CuAu-ordered Al<sub>0.5</sub>Ga<sub>0.5</sub>As [#115], neutral antisite aluminum on the gallium sublattice, 64 atoms per supercell by PBE+D3(BJ) -> calculated largest gap near E<sub>F</sub> 0.883 eV, calculated highest occupied to lowest unoccupied eigenvalue gap 0.883 eV
InAlPAs [#160] by LDA -> calculated largest gap near E<sub>F</sub> 1.221 eV, calculated highest occupied to lowest unoccupied eigenvalue gap 1.221 eV
ordered W$_{0.5}$Mo$_{0.5}$PCl [P3m1], (0001) biaxial strain, ε$_∥$ = +2.25% by rev-vdW-DF2 -> calculated largest gap near E<sub>F</sub> 0.405 eV, calculated highest occupied to lowest unoccupied eigenvalue gap 0.405 eV
ordered Ga<sub>0.75</sub>Al<sub>0.25</sub>N [#156] by PBE0 -> calculated largest gap near E<sub>F</sub> 4.194 eV, calculated highest occupied to lowest unoccupied eigenvalue gap 4.194 eV; vs measured: Ga0.75Al0.25N (alloy, amorphous): optical gap = 4.1 eV (film, from transmission cutoff near 300 nm, UV-visible transmission)
ordered In<sub>0.5</sub>Al<sub>0.5</sub>N [#166], with -0.5% equibiaxial strain parallel to (0001) in the ordered crystal's frame by HSE06@PBE -> calculated largest gap near E<sub>F</sub> 3.178 eV, calculated highest occupied to lowest unoccupied eigenvalue gap 3.178 eV; vs measured: In0.5Al0.5N (alloy, wurtzite, P63mc): optical gap = 2.56 eV (film, sputtered on sapphire, degenerate n-type 10^20-10^21 cm-3, Burstein-Moss shifted)
ordered Ge<sub>1.5</sub>Si<sub>1.5</sub>N<sub>4</sub> [#5], boron at the germanium position (site 1 of 2), substituted fraction x = 1/6 by PBE -> calculated largest gap near E<sub>F</sub> 2.741 eV, calculated highest occupied to lowest unoccupied eigenvalue gap 0.000 eV
CdZn3O4 [P3m1], under +0.75% of biaxial strain in the (0001) plane by HSE06+D3(BJ) -> calculated largest gap near E<sub>F</sub> 1.681 eV, calculated highest occupied to lowest unoccupied eigenvalue gap 1.681 eV; vs measured: CdZn3O4 (alloy, P63mc): band gap = 2.46 eV (film, near-band-edge luminescence)
Mg4S2SeTe [Cmmm] by r2SCAN -> calculated largest gap near E<sub>F</sub> 1.577 eV, calculated highest occupied to lowest unoccupied eigenvalue gap 1.577 eV
Na<sub>2</sub>CaOF<sub>2</sub> [#123], lithium at the sodium position, substituted fraction x = 1/8 by WC -> calculated largest gap near E<sub>F</sub> 2.383 eV, calculated highest occupied to lowest unoccupied eigenvalue gap 2.383 eV
BaSr<sub>2</sub>Ti<sub>3</sub>O<sub>9</sub> [#164], vanadium at the titanium position (site 2 of 2), substituted fraction x = 1/6 by HSE06 -> calculated largest gap near E<sub>F</sub> 1.972 eV, calculated highest occupied to lowest unoccupied eigenvalue gap 0.000 eV
ordered Sn<sub>0.0625</sub>Ge<sub>0.0625</sub>Si<sub>0.875</sub> [#115], neutral antisite silicon on the tin sublattice, 64 atoms per supercell by HSE06 -> calculated largest gap near E<sub>F</sub> 0.985 eV, calculated highest occupied to lowest unoccupied eigenvalue gap 0.985 eV
ScAlSe3 [P3m1] by HSE06 -> calculated largest gap near E<sub>F</sub> 2.158 eV, calculated highest occupied to lowest unoccupied eigenvalue gap 2.158 eV
MgZn<sub>5</sub>O<sub>6</sub> [#156], neutral vacant oxygen site (site 4 of 6), 36 atoms per supercell by HSE06@PBE -> calculated largest gap near E<sub>F</sub> 2.308 eV, calculated highest occupied to lowest unoccupied eigenvalue gap 2.308 eV
RbKNb<sub>2</sub>O<sub>6</sub> [#38], nitrogen at the oxygen position (site 4 of 4), N doping level: 8.33% by PBE0@PBE (remark: doubtful) -> calculated largest gap near E<sub>F</sub> 2.848 eV
Zn<sub>3</sub>SSe<sub>2</sub> [#156], neutral vacant zinc site (next to 1 S and 3 Se), 24 atoms per supercell by PBE (remark: doubtful: the moment doesn't fit the electron count, so bands are partly filled on this k-mesh) -> calculated largest gap near E<sub>F</sub> 1.489 eV, calculated highest occupied to lowest unoccupied eigenvalue gap 0.000 eV
ordered Hg<sub>0.5</sub>Zn<sub>0.5</sub>S [#186], gold at the mercury position, substituted fraction x = 1/8 by r2SCANh (remark: doubtful: differences from other cells or methods may come from unequal k-meshes, smearings or other settings) -> calculated largest gap near E<sub>F</sub> 0.874 eV
β-NaBH<sub>4</sub> [#137], neutral vacant hydrogen site, 24 atoms per supercell by LDA -> calculated largest gap near E<sub>F</sub> 2.725 eV, calculated highest occupied to lowest unoccupied eigenvalue gap 0.819 eV
CsRbO [#119], -0.5% biaxial strain in the (001) plane by PBE+D3(BJ) -> calculated largest gap near E<sub>F</sub> 1.942 eV, calculated highest occupied to lowest unoccupied eigenvalue gap 1.942 eV
ordered W<sub>0.5</sub>Mo<sub>0.5</sub>S<sub>2</sub> [#187], vanadium at the molybdenum position, V doping level: 25% by PBE+D3(BJ) -> calculated largest gap near E<sub>F</sub> 0.693 eV, calculated highest occupied to lowest unoccupied eigenvalue gap 0.000 eV; vs measured: undoped W0.5Mo0.5S2 (alloy, P63/mmc): band gap = 1.4 eV (photoluminescence at ambient conditions)
ordered Zr<sub>0.75</sub>Hf<sub>0.25</sub>O<sub>2</sub> [#25], neutral vacant oxygen site (site 5 of 6), 24 atoms per supercell by HSE06@PBE -> calculated largest gap near E<sub>F</sub> 3.413 eV, calculated highest occupied to lowest unoccupied eigenvalue gap 1.987 eV
ordered In<sub>0.6</sub>Al<sub>0.4</sub>P [#8], germanium at the phosphorus position (site 4 of 5), substituted fraction x = 1/15 by PBE -> calculated largest gap near E<sub>F</sub> 0.655 eV, calculated highest occupied to lowest unoccupied eigenvalue gap 0.000 eV; vs measured: In0.6Al0.4P (alloy, P63mc): band gap = 2.23 eV (nanostructure, 300 K, photoluminescence)
Mg<sub>6</sub>CdZnO<sub>8</sub> [#10], fluorine at the oxygen position (site 3 of 4), F doping level: 12.5% by LDA -> calculated largest gap near E<sub>F</sub> 1.798 eV, calculated highest occupied to lowest unoccupied eigenvalue gap 0.000 eV
ferroelectric LiNbO<sub>3</sub> [#161] by AM05 -> calculated largest gap near E<sub>F</sub> 3.448 eV, calculated highest occupied to lowest unoccupied eigenvalue gap 3.448 eV; vs measured: band gap = 4.0 eV (trigonal)
WMoSe4 [P-6m2] by PBE -> calculated largest gap near E<sub>F</sub> 0.900 eV, calculated highest occupied to lowest unoccupied eigenvalue gap 0.900 eV; vs measured: Mo0.5W0.5Se2 (monolayer, P63/mmc): optical gap = 1.57 eV (monolayer, 300 K, photoluminescence)